Computed values

Na12BeTe3F8 (I-43m) by PBEsol, at 300 K with vibrations => finite-temperature volume V at 300 K (DFT-PBEsol, vibrations included) 18.06 A^3/atom
ordered Hf0.4Zr0.6Si (Cmcm) by PBEsol, at 300 K with vibrations => finite-temperature volume V at 300 K (DFT-PBEsol, vibrations included) 17.13 A^3/atom
ordered Sr0.75Ca0.25Tl3 (Im-3m) by PBEsol, at 300 K with vibrations => finite-temperature volume V at 300 K (DFT-PBEsol, vibrations included) 29.32 A^3/atom
BaAu2 (P6/mmm) by PBEsol, at 300 K with vibrations => finite-temperature volume V at 300 K (DFT-PBEsol, vibrations included) 27.53 A^3/atom [experiment: volume = 27.44 Å³/atom (diffraction)]
hexagonal MgB2 by PBEsol, at 300 K with vibrations => finite-temperature volume V at 300 K (DFT-PBEsol, vibrations included) 9.63 A^3/atom [experiment: volume = 9.68 Å³/atom (diffraction)]
HoRu2P2 (I4/mmm) by PBEsol, at 300 K with vibrations => finite-temperature volume V at 300 K (DFT-PBEsol, vibrations included) 15.24 A^3/atom
Cu3Ge4As7 (C2) by PBEsol, at 300 K with vibrations => finite-temperature volume V at 300 K (DFT-PBEsol, vibrations included) 21.49 A^3/atom
Ca4MgRh6Sb6 (Im-3m) by PBEsol, at 300 K with vibrations => finite-temperature volume V at 300 K (DFT-PBEsol, vibrations included) 20.50 A^3/atom
β-HgS (F-43m) by PBEsol, at 300 K with vibrations => finite-temperature volume V at 300 K (DFT-PBEsol, vibrations included) 25.47 A^3/atom [experiment: volume = 25.05 Å³/atom (diffraction)]
D024 TiPt3 (P63/mmc) by PBEsol, at 300 K with vibrations => finite-temperature volume V at 300 K (DFT-PBEsol, vibrations included) 14.95 A^3/atom [experiment: TiPt3 (P-3m1): volume = 14.61 Å³/atom (diffraction)]
Sr2Au3Ge5 (Ibam) by PBEsol, at 300 K with vibrations => finite-temperature volume V at 300 K (DFT-PBEsol, vibrations included) 21.46 A^3/atom
AuAl8 (Cmmm) by PBEsol, at 300 K with vibrations => finite-temperature volume V at 300 K (DFT-PBEsol, vibrations included) 17.28 A^3/atom
Zr3Nb2Ge3B (P6_3/mcm) by PBEsol, at 300 K with vibrations => finite-temperature volume V at 300 K (DFT-PBEsol, vibrations included) 16.51 A^3/atom
NaZr2NbN4 (Cmmm) by PBEsol, at 300 K with vibrations => finite-temperature volume V at 300 K (DFT-PBEsol, vibrations included) 11.61 A^3/atom
Zn7Al (Fm-3m) by PBEsol, at 300 K with vibrations => finite-temperature volume V at 300 K (DFT-PBEsol, vibrations included) 14.83 A^3/atom
LaRh5Pd2Ga9 (I4mm) by PBEsol, at 300 K with vibrations => finite-temperature volume V at 300 K (DFT-PBEsol, vibrations included) 15.45 A^3/atom
antiperovskite Ni3CdN by PBEsol, at 300 K with vibrations => finite-temperature volume V at 300 K (DFT-PBEsol, vibrations included) 11.09 A^3/atom [experiment: volume = 11.40 Å³/atom (diffraction)]
Zr7Sn (P-6m2) by PBEsol, at 300 K with vibrations => finite-temperature volume V at 300 K (DFT-PBEsol, vibrations included) 22.18 A^3/atom
AlB2-type ZrB2 by PBEsol, at 300 K with vibrations => finite-temperature volume V at 300 K (DFT-PBEsol, vibrations included) 10.17 A^3/atom [experiment: volume = 10.18 Å³/atom (diffraction)]
TiTaB4 (Immm) by PBEsol, at 300 K with vibrations => finite-temperature volume V at 300 K (DFT-PBEsol, vibrations included) 8.79 A^3/atom
ReB6 (P-6m2) by PBEsol, at 300 K with vibrations => finite-temperature volume V at 300 K (DFT-PBEsol, vibrations included) 8.08 A^3/atom
Zr7B10N2 (R-3m) by PBEsol, at 300 K with vibrations => finite-temperature volume V at 300 K (DFT-PBEsol, vibrations included) 10.54 A^3/atom
L12 LaSn3 by PBEsol, at 300 K with vibrations => finite-temperature volume V at 300 K (DFT-PBEsol, vibrations included) 26.96 A^3/atom [experiment: volume = 27.34 Å³/atom (diffraction)]
AlP (P42/mnm) by PBEsol, at 300 K with vibrations => finite-temperature volume V at 300 K (DFT-PBEsol, vibrations included) 21.55 A^3/atom